Calculated properties

Q: What does PBE give for ZrRuC (space group P-62m) (remark: without LO-TO splitting)?
A: The highest zone-center phonon frequency is 407 cm-1.

Q: What does PET-OMAD-S (machine-learned potential) give for zinc-blende HgSe (space group F-43m) (+4.5% biaxial strain in the (001) plane, other dimensions held) (remark: without LO-TO splitting)?
A: The highest zone-center phonon frequency is 101 cm-1.
Experiment gives unstrained HgSe (F-43m) a highest zone-centre phonon of 133 cm⁻¹ (90 K, Raman scattering).

Q: What does r2SCAN give for a sheet of SnS (+1.5% biaxial strain in its plane) (remark: doubtful: it relaxed to a cell whose proportions differ from the given one's by over 8%; without LO-TO splitting)?
A: The highest zone-center phonon frequency is 318 cm-1.

Task: estimate the MACE-MPA-0 (machine-learned potential) result for NaTi2CAs (space group P4mm) (remark: without LO-TO splitting).
Answer: highest zone-center phonon frequency 474 cm-1

Q: What does PET-OMAD-S (machine-learned potential) give for AuCuSn2 (space group P-3m1) (-1.2% uniaxial strain along [0001]) (remark: without LO-TO splitting)?
A: The highest zone-center phonon frequency is 222 cm-1.

Task: estimate the MACE-MPA-0 (machine-learned potential) result for CoNiCuAl (space group P4mm) (remark: without LO-TO splitting).
Answer: highest zone-center phonon frequency 296 cm-1

Q: What does rev-vdW-DF2 give for boron arsenide (space group P63/mmc) (+4.5% uniaxial strain along [11-20], other dimensions held) (remark: without LO-TO splitting)?
A: The highest zone-center phonon frequency is 765 cm-1.
In experiments on unstrained BAs (zinc blende, F-43m), the highest zone-centre phonon is 697.7 cm⁻¹ (single crystal, Raman spectroscopy).

Q: What does optB88-vdW give for rutile germanium dioxide (space group P42/mnm) (remark: without LO-TO splitting)?
A: The highest zone-center phonon frequency is 786 cm-1.
When GeO2 (P42/mnm) is measured, the highest zone-centre phonon is 873 cm⁻¹ (rutile-type, 300 K, micro-Raman spectroscopy).